DFT results

* TiCr2Pd9 in P4/mmm: optPBE-vdW net magnetic moment μ 0.48 μB/atom
* BaLaNO in R3m, (0001) plane strained biaxially by -1.6%: DFT (PBEsol) conduction-band effective mass 0.71 mₑ
* Pd2CuGa in P4/mmm: DFT (r2SCAN) enthalpy of formation -0.48 eV atom⁻¹
* NaTi2Cl6 in P-31m: DFT (PBEsol) (remark: doubtful: it relaxed to a cell whose proportions differ from the given one's by over 8%) bulk elastic modulus 26 GPa
* TlMgSbBr6 in P312, under 0.5 GPa: DD-RSH-CAM calculated bandgap 4.02 eV
* Ru2CoPtNi2 in P4mm: PET-OMat-S (machine-learned potential) enthalpy of formation 0.08 eV atom⁻¹
* Al5As4Sb in I-4, uniaxial ε_[001] = +2.25%, ε_⊥ = 0: hybrid DFT (HSE06) conduction-band effective mass 0.32 mₑ
* V4Co in Fmmm, under 12 GPa: HISS V/N 11.7 A^3/atom
* La3ScPt4 in P4/mmm, cell parameters taken from Ca3ScPt4: hybrid DFT (HSE06) calculated bandgap 0.00 eV
* Ba2N6IBr in Pm: DFT (r2SCAN) (remark: doubtful) m_h* (harmonic average over directions) 1.159 mₑ
* cubic perovskite SrNbO3, (111) plane strained biaxially by +1.6%: TM V/N 13.4 A^3/atom; vs lab value: unstrained SrNbO3 (Pnma): volume = 13.07 Å³/atom (diffraction)
* calcium pyrotantalate in Fd-3m, (001) plane strained biaxially by -1%: DFT (r2SCAN) m_h* (harmonic average over directions) 1.708 mₑ, E_strain 2.887 meV atom⁻¹, average of the two in-plane principal stresses (tension taken as positive) -3.297 GPa
* Na2MgTiS4 in I-42m: DSH calculated E_g^dir 3.574 eV
* Zr3GaN in Cmcm, -2% uniaxial deformation along [001]: PET-OMAD-S (machine-learned potential) V/N 16.6 A^3/atom
* VMnNi2 in I4/mmm: DFT (r2SCAN) (remark: doubtful) c12 143.5 GPa, c13 126.1 GPa, c33 312.9 GPa, c44 136.0 GPa, maximum spin magnetic moment on a single atom 3.177 μB, ν (Hill average) 0.265
* Sr4Zn in I4/mmm, +1.2% biaxial strain in the (100) plane: PET-OMAD-S (machine-learned potential) V/N 42.7 A^3/atom
* CsRbAg6Te4 in C2/m, +1.6% uniaxial strain along [001]: DFT (PBEsol) V/N 35.6 A^3/atom
* zinc selenide in P6_3mc: DFT (r2SCAN) V/N 22.8 A^3/atom; vs lab value: ZnSe (F-43m): volume = 22.55 Å³/atom (diffraction)
* PbBeZn2Se4 in P3m1: SCAN calculated E_g^dir 1.403 eV
* Zr2VNiGe2 in P-4m2: MACE-MPA-0 (machine-learned potential) c44 64.45 GPa, ν (Hill average) 0.277, longitudinal acoustic velocity (polycrystalline average) 5.777 km/s, polycrystalline shear wave velocity 3.207 km/s, Debye temperature (elastic) 416.3 K
* CuSiSbS in R3m: PBE0 calculated bandgap 1.66 eV
* TiPdSi in Pnma: optB88-vdW enthalpy of formation -0.79 eV atom⁻¹
* Ir5CuAl4 in P4/mmm, -1.5% biaxial strain in the (001) plane: hybrid DFT (HSE06) density of states N(E) averaged over approximately E_F ± 0.2 eV 0.152 states/eV per atom
* Sc2H2IBr3 in P3m1: rev-vdW-DF2 calculated bandgap 2.09 eV